{"formula": "ordered Ge₀.₅Si₀.₅O₂", "sg": "I4₁/a", "case": "using the ZrSiO₄ cell parameters", "xc": "LDA", "calculated minimum vertical band gap [eV]": 0.743}
{"formula": "CrW₃C₂N₂", "sg": "Fmm2", "case": "under biaxial strain of +2.4% in the (001) plane", "xc": "r2SCAN", "calculated E_g [eV]": 0.00}
{"formula": "Ba₃Al₂Si₂", "sg": "Immm", "case": "under biaxial strain of +1% in the (001) plane", "xc": "r2SCAN", "density of states N(E) averaged over approximately E_F ± 0.2 eV [states/eV per atom]": 0.381, "E_strained − E_unstrained [meV atom⁻¹]": 1.371, "average of the two in-plane principal stresses (tension taken as positive) [GPa]": 0.784}
{"formula": "Cd₄HgZnS₆", "sg": "Cm", "case": "at 4 gigapascals", "xc": "GLLB-SC", "calculated minimum vertical band gap [eV]": 1.992}
{"formula": "Li₂FeCoP₂", "sg": "P-4m2", "case": "under biaxial strain of -0.5% in the (001) plane", "xc": "r2SCAN+rVV10", "remark": "doubtful: the average over energy may be far from the value at the Fermi level itself, and can even change the other way", "density of states N(E) averaged over approximately E_F ± 0.2 eV [states/eV per atom]": 0.218}
{"formula": "V₂O₅ (divanadium pentoxide)", "sg": "I4/mmm", "case": "using the Ta₂O₅ cell parameters", "xc": "PW91", "magnetization M [Bohr magnetons per atom]": 0.00}
{"formula": "ordered WSe₁.₅S₀.₅", "case": "sheet, in-plane strain: +1.2%, biaxial", "xc": "PBE", "average nearest-neighbour interatomic distance [Å]": 2.491, "thickness between the outermost atoms [Å]": 3.386, "minimum first-shell distance around W [Å]": 2.424, "maximum distance from W to its first-shell neighbors [Å]": 2.567}
{"formula": "La₂YLuO₆", "sg": "P3m1", "case": "under biaxial strain of -2% in the (0001) plane", "xc": "PBE", "remark": "doubtful", "m_h* (harmonic average over directions) [m_e]": 1.693}
{"formula": "MgPbSSe", "sg": "R3m", "xc": "SevenNet-0 (machine-learned potential)", "elastic stiffness constant C44 [GPa]": 29.13, "ν_H": 0.311, "longitudinal wave speed c_L in a polycrystal [km s⁻¹]": 3.948, "polycrystalline transverse sound velocity [km s⁻¹]": 2.066, "θ_D from elastic constants [K]": 239.1}
{"formula": "ordered Sb₂S₁.₅Se₁.₅", "sg": "Pmc2₁", "case": "+1.2% [001] uniaxial strain", "xc": "PBE+D3(BJ)", "lattice parameter a [Å]": 3.909, "b [Å]": 11.09, "length of lattice vector c [Å]": 11.46, "density ρ [g/cc]": 5.483, "average nearest-neighbour interatomic distance [Å]": 2.623, "minimum first-shell distance around S [Å]": 2.582}
{"formula": "AsI₃ (arsenous iodide)", "case": "sheet", "xc": "PW91", "electron affinity [eV]": 3.92}
{"formula": "Pt₆Si₅", "sg": "P2₁/m", "case": "-3% strain along [010], no Poisson relaxation", "xc": "PBEsol", "calculated E_g [eV]": 0.00}
{"formula": "ordered W₀.₅Mo₀.₅", "sg": "Ama2", "case": "under biaxial strain of +1.6% in the (010) plane", "xc": "EAM (force field)", "E_strained − E_unstrained [meV atom⁻¹]": 11.94, "average of the two in-plane principal stresses (tension taken as positive) [GPa]": 7.190}
{"formula": "LaYAl₂O₆", "sg": "R32", "case": "under biaxial strain of +2.4% in the (0001) plane", "xc": "MACE-MPA-0 (machine-learned potential)", "cell volume per atom [Å³/atom]": 11.2}
{"formula": "Hf₂TaSiO₈", "sg": "P-4m2", "case": "at 1.5 gigapascals", "xc": "PBE", "cell volume per atom [Å³/atom]": 10.8}
{"formula": "fcc calcium metal", "experiment": "volume = 43.63 Å³/atom (299 K, diffraction)", "xc": "r2SCAN+D4", "cell volume per atom [Å³/atom]": 42.8}
{"formula": "Rb₂CsScF₆", "sg": "I4/m", "case": "(110) plane strained biaxially by +2.4%, remaining dimensions unchanged", "xc": "r2SCAN", "average nearest-neighbour interatomic distance [Å]": 2.301, "minimum first-shell distance around Rb [Å]": 2.928, "maximum distance from Rb to its first-shell neighbors [Å]": 2.928}
{"formula": "SiGe", "sg": "Imm2", "xc": "PET-OMAD-S (machine-learned potential)", "compression modulus [GPa]": 71}
{"formula": "CaMnFeP₂", "sg": "I-4m2", "case": "under biaxial strain of -1% in the (001) plane", "xc": "PET-OMat-S (machine-learned potential)", "E_strained − E_unstrained [meV atom⁻¹]": 2.598, "average of the two in-plane principal stresses (tension taken as positive) [GPa]": -2.860}
{"formula": "Zr2S3Te", "sg": "P3m1", "xc": "HSEsol", "calculated E_g [eV]": 0.00}
{"formula": "Ti₂Sn₃S₁₀", "sg": "C2/m", "case": "+2.25% strain along [010], no Poisson relaxation", "xc": "PBE+D3(BJ)", "E_strained − E_unstrained [meV atom⁻¹]": 4.161, "uniaxial normal stress (compression negative) [GPa]": 2.902}
{"formula": "CuSbH₄", "sg": "Cmmm", "xc": "rev-vdW-DF2", "cell volume per atom [Å³/atom]": 10.7}
{"formula": "Ga2TeSe", "sg": "R3m", "case": "-3.6% biaxial strain in the (0001) plane", "experiment": "GaTe0.5Se0.5 (alloy, monoclinic, C2/m): band gap = 1.8 eV (nanostructure, photoluminescence)", "xc": "HSE06@PBE", "calculated minimum vertical band gap [eV]": 1.684}
{"formula": "ordered Sn₀.₂₅Ge₀.₇₅Se₀.₅Te₀.₅", "sg": "Pm", "xc": "PBEsol", "remark": "doubtful: it includes the strain energy of another functional's geometry", "E_form [eV per atom]": -0.15}
{"formula": "ordered Hf₀.₅Zr₀.₅S₁.₅Se₀.₅", "sg": "P3m1", "case": "under biaxial strain of +2.4% in the (0001) plane", "xc": "HSE06@PBE", "calculated E_g [eV]": 1.64}
{"formula": "Pt₂Pd₃Ge₂Sn₃", "sg": "P3m1", "xc": "WC", "density of states N(E) averaged over approximately E_F ± 0.2 eV [states/eV per atom]": 0.480}
{"formula": "Na₂H₃", "sg": "R-3c", "xc": "PBEsol", "E_form [eV per atom]": 0.31}
{"formula": "CdBr2", "case": "sheet", "xc": "PBE", "electron affinity [eV]": 4.08}
{"formula": "TiSnTe4", "sg": "P2/m", "case": "-1% uniaxial strain along [010]", "xc": "PBE+D3(BJ)", "maximum distance from Ti to its first-shell neighbors [Å]": 2.765, "strain averaged over the two transverse directions [%]": 0.234}
{"formula": "PdFe", "sg": "R-3m", "experiment": "PdFe (disordered fcc, Fm-3m): saturation moment per atom = 1.5 μB (298 K, atomically disordered)", "xc": "r2SCAN", "magnetization M [Bohr magnetons per atom]": 1.64}
{"formula": "MgCuO₂", "sg": "P-6m2", "xc": "PBE", "density ρ [g/cc]": 4.441, "average nearest-neighbour interatomic distance [Å]": 2.032, "lattice parameter a [Å]": 3.520, "length of lattice vector c [Å]": 4.177, "average of the 5 shortest interatomic distances from the Cu site [Å]": 2.055}
{"formula": "K2S3", "sg": "Cmc21", "case": "+1.5% biaxial strain in the (001) plane", "experiment": "unstrained K2S3 (Cmc21): volume = 27.08 Å³/atom (diffraction)", "xc": "WC", "cell volume per atom [Å³/atom]": 26.7}